First-principles data

Task: estimate the DFT-HSE06 result for AgSbS2 (Pnma).
Answer: calculated E_g (direct) 1.20 eV
Experimentally, AgSbS2 (miargyrite, monoclinic, Cc) has a band gap of 1.72 eV (powder, diffuse reflectance spectroscopy).

Q: What does r²SCAN+rVV10 give for tetragonal Ac1 As2 Cu1 (I4/mmm, No. 139)?
A: The volume is 22.1 Å³ per atom.

Q: What does r²SCANh give for tetragonal Ge1 Li4 Mg2 Se2 (I-4m2, No. 119)?
A: The calculated energy band gap is 1.32 eV.

Task: estimate the DFT-r2SCAN result for CoNbO4 (C2/m).
Answer: crystallographic density D_x 5.10 g cm⁻³, energy above the convex hull of competing phases 38 meV per atom and cohesive energy E_c 5.95 eV per atom

Task: estimate the DFT-r2SCAN result for trigonal K1 N1 O2 Zr2 (P-3m1, No. 164).
Answer: crystallographic density D_x 5.49 g cm⁻³, energy above the convex hull of competing phases 60 meV per atom, cohesive energy E_c 6.25 eV per atom and total DOS at the Fermi energy 0.23 per eV per atom

Q: What does DFT-r2SCAN give for the orthorhombic Ba2 In1 Li1 Te3(001) surface (Cmce, No. 64)?
A: The specific surface energy is 0.21 J m-2.

Q: What does DFT-r2SCAN give for monoclinic Ag1 Pd3 S4 (P2/m, No. 10)?
A: The net magnetic moment μ is 0.00 μB per atom.

Task: estimate the DFT-r2SCAN result for monoclinic Gd2 O2 Se2 V1 (C2/m, No. 12).
Answer: volume 18.3 Å³ per atom

Task: estimate the DFT-HSE06 result for tetragonal Cs2 Na1 Ta1 Te4 (P4_2/nnm, No. 134).
Answer: calculated E_g (direct) 2.18 eV

Q: What does DFT-r2SCAN give for the orthorhombic Co2 Mn1 Si3(131) surface (Cmmm, No. 65)?
A: The specific surface energy is 1.33 J m-2.

Task: estimate the DFT-r2SCAN result for cubic Al3 Ga1 O6 (Ia-3, No. 206).
Answer: formation enthalpy -2.95 eV per atom

Q: What does r²SCAN+rVV10 give for rhombohedral B1 Br7 F4 Ga1 Rb7 (R3m, No. 160)?
A: The G is 7 GPa and the E is 19 GPa.

Task: estimate the DFT-r2SCAN result for cubic Ge1 Hf1 Ru2 (Fm-3m, No. 225).
Answer: crystallographic density D_x 12.54 g cm⁻³, energy above the convex hull of competing phases -83 meV per atom and cohesive energy E_c 6.40 eV per atom

Task: estimate the HSEsol result for Li2SeBr6 (P42/mnm).
Answer: volume 25.6 Å³ per atom

Task: estimate the DFT-r2SCAN result for rhombohedral Co1 Fe3 Y2 (R-3m, No. 166).
Answer: volume 16.4 Å³ per atom

Q: What does DFT-r2SCAN give for Mo8Si15P (P4mm)?
A: The net magnetic moment μ is 0.00 μB per atom.

Task: estimate the DD-r²SCANH with spin-orbit coupling result for orthorhombic Cl2 Cs2 Pd1 Rb2 Te2 (Cmcm, No. 63).
Answer: excess of the smallest direct bandgap over the fundamental bandgap at the DD-r2SCANH level 0.95 eV

Q: What does DFT-r2SCAN give for the orthorhombic Ca1 Ga1 Ni2(001) surface (Pmma, No. 51) (no spin)?
A: The specific surface energy is 0.62 J m-2.

Task: estimate the r²SCAN+rVV10 result for triclinic Gd1 Ge8 In15 Te48 (P1, No. 1) (remark: the magnetic order is undecided).
Answer: net magnetic moment μ 0.10 μB per atom

Q: What does HSEsol give for PbTi(BO3)2 (R-3)?
A: The calculated E_g (direct) is 4.13 eV, the calculated band gap including spin-orbit coupling is 3.93 eV, the crystallographic density D_x is 5.56 g cm⁻³ and the energy above the convex hull of competing phases is 40 meV per atom.

Q: What does r²SCAN+rVV10, against HSE06's band edges give for Be on B's site in CdAlBS4 (I-4)?
A: The dopant acceptor level above the VBM is 0.63 eV and the trap depth of the deepest defect level, relative to the nearest band edge is 0.63 eV.

Task: estimate the r²SCAN+U result for monoclinic Cu16 La7 O32 Rb1 (P2, No. 3) (remark: the magnetic order is undecided).
Answer: largest site-resolved magnetic moment 0.62 μ_B, J_s 0.10 T and magnetic energy difference ΔE = E_other − E_FM (lowest-energy other order) 1 meV per magnetic atom

Task: estimate the DFT-r2SCAN result for CuNbO4 (P2/c).
Answer: formation enthalpy -1.84 eV per atom

Q: What does an optimally tuned hybrid (PBE-based, with a spin-orbit correction) give for orthorhombic Cd3 Mg1 S4 (Pmn2_1, No. 31)?
A: The offset of the lowest direct gap above the band gap, calculated with the optimally tuned hybrid is 0.00 eV.